We ran TPSSh on RbCdAs in P4/nmm, tetragonal (in the KCdAs lattice) and found that its computed E_gap is 1.06 eV.
We ran DFT-r2SCAN on Ca2YSe3 in C2/m, monoclinic and found that its DOS within ~0.4 eV of E_F is 0.248 states/eV per atom and its maximum phonon frequency at Γ (simulation cell) is 243.4 cm^-1.
Measurements on unstrained Ni3Sn (P63/mmc) find a volume of 12.89 Å³/atom (diffraction). When hexagonal Ni3Sn (-1.6% biaxial strain parallel to (10-10)) is calculated with DFT-r2SCAN, the average volume per atom is 12.3 Å3/atom.
We ran DFT-PBEsol on SrZnGeS4 in I-4, tetragonal and found that its bulk modulus K is 36 GPa.